1. GeZrO4 (Cmmm), +1% uniaxial strain along [010]: rigid-ion Morse (force field) volume 11.1 Å³/atom [experimental value: unstrained GeZrO4 (I41/a): volume = 10.41 Å³/atom (diffraction)]
2. hexagonal FeTe (P63/mmc): PET-OMat-S (machine-learned potential) volume 19.1 Å³/atom [experimental value: volume = 17.67 Å³/atom (diffraction)]